With DFT-HSE06, we obtain for trigonal tellurium (space group No. 152) (+2% uniaxial strain along [1-100], other dimensions held) a calculated minimum direct energy gap of 0.405 eV. Experimentally, unstrained Te (P3121) has a band gap of 0.33 eV (0 K). Calculations on tetragonal Mg₃ZnO₄ (space group No. 123) with DFT-PBE (remark: doubtful: it includes the strain energy of another functional's geometry) yield a relative energy vs. the R-3m polymorph of -3.08 meV atom⁻¹. Calculations on rhombohedral silicon carbide (space group No. 166) with rev-vdW-DF2 yield an a of 2.905 Å, a cell length c of 37.09 Å, a mass density of 2.948 g/cc, an average nearest-neighbour interatomic distance of 1.814 Å and a smallest separation between any silicon atom and another atom of 1.808 Å. As measured, SiC (6H, P63mc) has a density of 3.211 g/cm³ (theoretical full density). With r2SCAN+SOC, we obtain for tetragonal Th₂Ga (space group No. 140) a volume of 27.7 Å³/atom. Experimentally, it has a volume of 27.75 Å³/atom (diffraction). With DFT-PBE, we obtain for antifluorite K2ReBr6 (space group Fm-3m) (remark: not the ground state) a volume of 33.5 Å³/atom. In the lab, K2ReBr6 (Fm-3m) shows a volume of 31.65 Å³/atom (diffraction). Calculations on PtCuAl (space group P3m1) (at 9 GPa) with MACE-MPA-0 (machine-learned potential) yield a volume of 13.6 Å³/atom. With LDA (VWN), we obtain for orthorhombic SnCoO₂ (space group No. 47) a maximum local spin moment of 2.141 Bohr magnetons. With DFT-PBEsol, we obtain for tetragonal PZT 50/50 (space group No. 99) a calculated band gap of 2.37 eV. With DFT-PBE, we obtain for tetragonal GeSiO₄ (space group No. 82) (+1.2% biaxial strain in the (110) plane) (remark: doubtful) a directionally averaged hole effective mass (harmonic mean) of 4.736 m_0. Calculations on Cu3ISn2N (space group R3m) with DFT-PBEsol yield a mass density of 7.072 g/cc, an average nearest-neighbour interatomic distance of 2.179 Å, an a of 5.738 Å, a cell length c of 14.05 Å and an average distance from the Cu site to its first coordination shell of 1.933 Å. With MACE-MPA-0 (machine-learned potential), we obtain for trigonal HfCrCN (space group No. 156) a VRH shear modulus G of 95.75 GPa, a VRH Young's modulus of 250.1 GPa, a c11 of 351.0 GPa, a c12 of 120.2 GPa, a c13 of 126.3 GPa and a c33 of 518.0 GPa. With PBEsol0, we obtain for Pb2HfTiO6 (space group Fm-3m) (+1.5% biaxial strain in the (001) plane) (remark: doubtful: the step to a band edge, which was taken from another method's bands, may not hold here) a calculated band gap of 4.53 eV. Calculations on monoclinic W₃VSi₈ (space group No. 10) with DFT-PBEsol yield a volume of 13.2 Å³/atom. With rev-vdW-DF2, we obtain for ZnSnS2 (space group P-6m2) a mass density of 3.738 g/cc, an average nearest-neighbour interatomic distance of 2.437 Å, an a of 3.843 Å, a cell length c of 17.25 Å and a ⟨d_NN⟩ (Zn site, 3-fold coordination) of 2.237 Å. With SevenNet-l3i5 (machine-learned potential), we obtain for orthorhombic perovskite SRO (-2% uniaxial strain along [001]) a volume of 12.5 Å³/atom. Experiment gives unstrained SrRuO3 (Pnma) a volume of 12.08 Å³/atom (diffraction). Calculations on calcite-type VBO3 (space group R-3c) (+2.4% biaxial strain in the (0001) plane, other dimensions held) with DFT-PBEsol yield an average nearest-neighbour interatomic distance of 1.527 Å, a minimum first-shell distance around O of 1.396 Å and a maximum first-shell bond length around oxygen of 1.396 Å. With DFT-PBEsol, we obtain for tetragonal Na₂Ni₂CS (space group No. 99) (+1% biaxial strain in the (001) plane) an out-of-plane strain normal to (001) of -1.242 %. With DFT (LDA), we obtain for orthorhombic AuAg₃ (space group No. 65) a DOS within ~0.2 eV of E_F of 0.271 states/eV per atom. With DFT-r2SCAN, we obtain for rock-salt BaSe (space group Fm-3m) (+3.6% uniaxial strain along [111]) a volume of 37.2 Å³/atom. Experimentally, unstrained BaSe (Fm-3m) has a volume of 35.94 Å³/atom (diffraction). With DFT-PBE, we obtain for rhombohedral Zr₃CN (space group No. 161) a volume of 15.0 Å³/atom. With PBE+D2, we obtain for TiMoH (space group Cm) (-2.4% biaxial strain in the (100) plane) a DOS within ~0.2 eV of E_F of 0.729 states/eV per atom and an avg. Fermi velocity v_F of 3.482 10⁵ m/s. Calculations on MnNiP (space group P-62m) with SevenNet-0 (machine-learned potential) yield a volume of 11.4 Å³/atom. Calculations on Rh (space group Fm-3m) with DFT-r2SCAN yield a DOS within ~0.2 eV of E_F of 1.248 states/eV per atom, an avg. Fermi velocity v_F of 6.346 10⁵ m/s, a VRH shear modulus G of 163.2 GPa, a VRH Young's modulus of 410.7 GPa, a c11 of 446.8 GPa and a c12 of 200.9 GPa. Measurements on it find a shear modulus of 147 GPa (fcc), a Young's modulus of 378.93 GPa (polycrystal, 298 K), a C11 of 413 GPa (fcc, 300 K) and a C12 of 194 GPa (fcc, 300 K). With DFT-PBEsol, we obtain for monoclinic ZnN₂H₄Se (space group No. 4) (on the lattice of ZnN2H4Te) an average nearest-neighbour interatomic distance of 1.349 Å and a ⟨d_NN⟩ (Se site, 6-fold coordination) of 2.690 Å. Calculations on tetragonal CuCo₃ (space group No. 123) with DFT-PBEsol yield a bulk elastic modulus of 217 GPa. With DFT-PBE, we obtain for L10 PdHg a bulk elastic modulus of 115 GPa. With CHGNet 0.3.0 (machine-learned potential), we obtain for trigonal CdZn₂S₃ (space group No. 156) (+3% uniaxial strain along [11-20]) an E(ε) − E(0) of 2.631 meV atom⁻¹ and a uniaxial stress (tension positive) of 1.252 GPa. Calculations on orthorhombic WMo₃Se₈ (space group No. 25) (+1.2% shear strain between [100] and [010]) with optB86b-vdW yield a calculated band gap of 0.73 eV. With DFT (LDA), we obtain for rhombohedral Ti₃V₂C₂N₃ (space group No. 160) (+1.8% shear strain between [0001] and [1-100]) an average nearest-neighbour interatomic distance of 2.046 Å, a minimum first-shell distance around N of 2.038 Å and a maximum first-shell bond length around nitrogen of 2.127 Å. Calculations on trigonal HfSSe (space group No. 156) with PBE+D3(BJ) yield a calculated minimum direct energy gap of 0.964 eV. Calculations on Mg3GeO4 (space group Cm) with rVV10 yield a mass density of 3.890 g/cc, an average nearest-neighbour interatomic distance of 2.038 Å, an a of 4.322 Å, a unit-cell parameter b of 4.249 Å, a cell length c of 9.920 Å and a conventional unit-cell parameter β of 100.9 deg. With DFT-PBE, we obtain for simple cubic bismuth a volume of 35.6 Å³/atom. In experiments on Bi (R-3m), the volume is 35.07 Å³/atom (78 K, diffraction).